Computed values

Task: estimate the DD-r2SCANH with spin-orbit coupling result for scheelite-type GeO4Th.
Answer: calculated band gap 7.19 eV

Q: What does r2SCAN+rVV10 give for CdNa2Sb2Yb (space group Pmc2_1, #26)?
A: The calculated band gap is 0.08 eV.

Task: estimate the DFT-HSE06 result for BiLiSr (space group P6_3/mmc, #194).
Answer: calculated band gap 1.13 eV

Q: What does DFT-HSE06 give for CdK2O6Se2 (space group R-3m, #166)?
A: The calculated band gap is 5.47 eV.
Experiment gives CdK2O6Se2 (R-3m) a band gap of 4.77 eV (powder, UV-vis diffuse reflectance).